| compound | space group | system | method | remark | result | measured |
|---|---|---|---|---|---|---|
| Y2Se2Te | Immm | (100) surface, 8.4 Å film | WC | - | calculated Eg^dir 1.240 eV | - |
| Hf2NbC3 | P-3m1 | Ti_Nb, 1/4 substitution | r²SCAN+rVV10+SOC | - | energy of substitution -0.56 eV | - |
| 3R β-CuCNS | R3m | - | DFT-HSE06 | - | calculated largest energy gap near the Fermi level 3.558 eV; calculated energy separation between the highest filled and lowest empty states 3.558 eV | band gap = 3.6 eV (beta, hexagonal (rhombohedral), powder, UV-visible absorption) |
| D022 TiAl3 | - | In_Ti, 1/16 substitution | optB86b-vdW | doubtful: it includes the strain energy of another functional's geometry | energy of substitution 2.93 eV | - |